First-principles data

Nb2Mo (No. 164) was studied in PBEsol, where its average DOS within approximately ±0.2 eV of the Fermi level equals 0.847 states/eV per atom, its average Fermi velocity equals 5.587 10⁵ m/s, its Voigt–Reuss–Hill shear modulus equals 56.64 GPa, its E_VRH equals 156.0 GPa, its C11 equals 293.6 GPa and its C12 equals 162.3 GPa.
Within PBE, ZrGa3 (No. 139) is found to have an average DOS within approximately ±0.2 eV of the Fermi level of 0.289 states/eV per atom and an average Fermi velocity of 7.204 10⁵ m/s.
CsCl-type MgAg (+1.6% biaxial strain in the (110) plane) was studied in PBE, where its average DOS within approximately ±0.2 eV of the Fermi level equals 0.290 states/eV per atom, its average Fermi velocity equals 12.62 10⁵ m/s, its ħω_p (directional average) equals 8.366 eV, its direction-averaged resistivity scaling figure of merit (ρ0λ) equals 9.347 10⁻¹⁶ Ω m² and its direction-averaged in-plane stress σip (positive for tension) equals 1.881 GPa.
Within LAK, TaSiC2 (No. 160) is found to have an average DOS within approximately ±0.2 eV of the Fermi level of 0.345 states/eV per atom and an average Fermi velocity of 3.832 10⁵ m/s.
Within r2SCAN, Pd is found to have an average DOS within approximately ±0.2 eV of the Fermi level of 2.063 states/eV per atom, an average Fermi velocity of 2.884 10⁵ m/s, a ħω_p (directional average) of 7.278 eV and a direction-averaged resistivity scaling figure of merit (ρ0λ) of 4.495 10⁻¹⁶ Ω m². Experiment gives it a plasma energy of 5.5 eV.
TaWMoRu (F-43m) was studied in WC, where its average DOS within approximately ±0.2 eV of the Fermi level equals 0.769 states/eV per atom and its average Fermi velocity equals 3.988 10⁵ m/s.
tetra-auricupride (AuCu) (at 9 GPa) was studied in PBE, where its average DOS within approximately ±0.2 eV of the Fermi level equals 0.304 states/eV per atom and its average Fermi velocity equals 10.96 10⁵ m/s.
Within r2SCAN, ThCr2Si2-type BaRu2As2 is found to have an average DOS within approximately ±0.2 eV of the Fermi level of 0.343 states/eV per atom.
rock salt TaC (No. 225) was studied in PBEsol, where its average DOS within approximately ±0.2 eV of the Fermi level equals 0.312 states/eV per atom, its average Fermi velocity equals 9.633 10⁵ m/s, its Voigt–Reuss–Hill shear modulus equals 229.0 GPa, its E_VRH equals 562.9 GPa, its C11 equals 775.3 GPa and its C12 equals 131.6 GPa. Experimentally, TaC (Fm-3m) has a shear modulus of 221 GPa, a Young's modulus of 560 GPa, a C11 of 595 GPa (B1, single crystal, ultrasonics) and a C12 of 150 GPa (B1, single crystal, neutron data).
beta1-Cu3Al (No. 225) (at 15 GPa) was studied in PBE, where its average DOS within approximately ±0.2 eV of the Fermi level equals 0.260 states/eV per atom and its average Fermi velocity equals 11.88 10⁵ m/s.
Within PBE, δ′-NbN (No. 194) (-2% biaxial strain in the (0001) plane) is found to have an average DOS within approximately ±0.2 eV of the Fermi level of 0.181 states/eV per atom, an average Fermi velocity of 4.527 10⁵ m/s, a ΔE vs. the undeformed cell of 19.99 meV per atom and a direction-averaged in-plane stress σip (positive for tension) of -15.33 GPa.
cubic Laves phase HfNi2 was studied in LDA, where its average DOS within approximately ±0.2 eV of the Fermi level equals 0.673 states/eV per atom, its Voigt–Reuss–Hill shear modulus equals 96.47 GPa, its E_VRH equals 251.8 GPa, its C11 equals 326.8 GPa, its C12 equals 159.6 GPa and its C44 equals 106.1 GPa.
Within WC, AlPt (No. 221) (on the lattice of ScPt) is found to have an average DOS within approximately ±0.2 eV of the Fermi level of 0.379 states/eV per atom.
Within PW91, AgAl (No. 156) (on the lattice of AgIn) (remark: doubtful) is found to have an average DOS within approximately ±0.2 eV of the Fermi level of 0.382 states/eV per atom and an average Fermi velocity of 8.194 10⁵ m/s.
Ti2MoCN2 (No. 156) was studied in r2SCAN, where its average DOS within approximately ±0.2 eV of the Fermi level equals 0.452 states/eV per atom.
Within PBEsol, Li2PtAl (F-43m) is found to have an average DOS within approximately ±0.2 eV of the Fermi level of 0.338 states/eV per atom, an average Fermi velocity of 8.659 10⁵ m/s, a Voigt–Reuss–Hill shear modulus of 41.08 GPa, an E_VRH of 107.2 GPa, a C11 of 118.5 GPa and a C12 of 78.42 GPa.
Within AM05, AgCuIn3 (No. 156) is found to have an average DOS within approximately ±0.2 eV of the Fermi level of 0.359 states/eV per atom.
Within optB88-vdW, TaNbB2 (No. 123) (on the lattice of TaNbC2) is found to have an average DOS within approximately ±0.2 eV of the Fermi level of 0.189 states/eV per atom and an average Fermi velocity of 5.800 10⁵ m/s.
LiCd (No. 227) (on the lattice of LiAl) was studied in PBE, where its average DOS within approximately ±0.2 eV of the Fermi level equals 0.297 states/eV per atom and its average Fermi velocity equals 11.01 10⁵ m/s.
WGeTa (No. 107) was studied in r2SCAN, where its average DOS within approximately ±0.2 eV of the Fermi level equals 0.657 states/eV per atom, its average Fermi velocity equals 5.263 10⁵ m/s, its Voigt–Reuss–Hill shear modulus equals 83.49 GPa, its E_VRH equals 222.3 GPa, its C11 equals 305.7 GPa and its C12 equals 166.5 GPa.
Within PBE, LuCu2Si2 (I4/mmm) is found to have an average DOS within approximately ±0.2 eV of the Fermi level of 0.207 states/eV per atom.
Ir2CS (No. 194) was studied in LDA (VWN), where its average DOS within approximately ±0.2 eV of the Fermi level equals 0.528 states/eV per atom.
CuAl3 (No. 123) was studied in PBEsol, where its average DOS within approximately ±0.2 eV of the Fermi level equals 0.294 states/eV per atom, its average Fermi velocity equals 10.33 10⁵ m/s, its Voigt–Reuss–Hill shear modulus equals 52.90 GPa, its E_VRH equals 134.6 GPa, its C11 equals 186.0 GPa and its C12 equals 63.12 GPa.
Within PBE, cubic ZrN is found to have an average DOS within approximately ±0.2 eV of the Fermi level of 0.337 states/eV per atom, an average Fermi velocity of 10.10 10⁵ m/s, a ħω_p (directional average) of 8.709 eV and a direction-averaged resistivity scaling figure of merit (ρ0λ) of 6.688 10⁻¹⁶ Ω m². In the lab, ZrN (Fm-3m) shows a plasma energy of 8.08 eV (film, Drude-Lorentz fit to a published dielectric function).
Ag (-0.75% biaxial strain in the (001) plane) was studied in SCC-DFTB (tight binding), where its average DOS within approximately ±0.2 eV of the Fermi level equals 0.337 states/eV per atom, its average Fermi velocity equals 11.68 10⁵ m/s, its ΔE vs. the undeformed cell equals 0.150 meV per atom and its direction-averaged in-plane stress σip (positive for tension) equals -0.252 GPa.
Within LDA (VWN), Cr3Si-type V3Pt is found to have an average DOS within approximately ±0.2 eV of the Fermi level of 1.473 states/eV per atom.
W5Nb3 (R32) was studied in r2SCAN, where its average DOS within approximately ±0.2 eV of the Fermi level equals 0.740 states/eV per atom, its Voigt–Reuss–Hill shear modulus equals 73.76 GPa, its E_VRH equals 201.9 GPa, its C11 equals 349.6 GPa, its C12 equals 193.6 GPa and its C13 equals 226.6 GPa.
B32 LiGa (-3% biaxial strain in the (001) plane) was studied in vdW-DF2 (remark: doubtful), where its average DOS within approximately ±0.2 eV of the Fermi level equals 0.233 states/eV per atom.
Within LDA, TiZrC2 (No. 141) (on the lattice of HfZrC2) is found to have an average DOS within approximately ±0.2 eV of the Fermi level of 0.163 states/eV per atom.
hcp Cd was studied in PBEsol, where its average DOS within approximately ±0.2 eV of the Fermi level equals 0.215 states/eV per atom and its average Fermi velocity equals 14.42 10⁵ m/s.
Within PBE, Ti2InC (No. 194) is found to have an average DOS within approximately ±0.2 eV of the Fermi level of 0.308 states/eV per atom.
WCSi (No. 107) was studied in PBE, where its average DOS within approximately ±0.2 eV of the Fermi level equals 0.609 states/eV per atom and its average Fermi velocity equals 4.952 10⁵ m/s.